CoTa2O6 (P42/mnm): theory against experiment

Néel temperature: calculated: r²SCAN+U 0.82 K | lab: 6.6 K
Volume: calculated: r²SCAN+D3 11.48 Å³/atom; PBE+U 11.77 Å³/atom; r²SCAN+D4 11.36 Å³/atom; PBE0 11.45 Å³/atom; r²SCAN 11.41 Å³/atom; GGA-PBE 11.69 Å³/atom; GGA-PBEsol 11.3 Å³/atom; SevenNet-0 (machine-learned potential) 11.79 Å³/atom; r²SCAN0 11.3 Å³/atom; HSE 11.45 Å³/atom; MACE-MPA-0 (machine-learned potential) 11.82 Å³/atom; B3LYP 11.74 Å³/atom; LDA 10.93 Å³/atom; BLYP 12.03 Å³/atom | lab: 11.43 Å³/atom (diffraction)
Band gap: calculated: PBE+U 2.92 eV; r²SCAN 1.71 eV; r²SCAN, corrected for spin-orbit coupling 1.69 eV; GGA-PBE 0.61 eV; BLYP 0.67 eV; HSE 3.88 eV; r²SCAN+U, corrected for spin-orbit coupling 3.13 eV; r²SCAN+D3 1.74 eV; PBE0 4.71 eV; r²SCAN+rVV10 1.69 eV; GW (G0W0@r²SCAN) 3.09 eV; LDA 0.00 eV; revPBE 0.74 eV; GGA-PBEsol 0.17 eV | lab: 3.22 eV (trirutile, powder, UV-Vis diffuse reflectance)